Computed values

crystal & space group & case & method & average volume per atom [A^3/atom] & lab value \\
\hline
PoCl2 & Fm-3m & - & MS1 & 28.9 & PoCl2 (Pmmm): volume 23.77 Å³/atom (diffraction) \\
Sc2GaAlN4 & Cm & - & GGA-PBEsol & 10.1 & - \\
C3H9ClSi & P2_1/m & biaxial ε_∥ = +3%, (100) plane & PET-OMat-S+D3(BJ) (machine-learned potential) & 11.4 & unstrained C3H9ClSi (P21/m): volume 11.72 Å³/atom (157 K, diffraction) \\
orthorhombic NiGe & Pnma & - & r²SCAN & 13.3 & volume 13.40 Å³/atom (diffraction) \\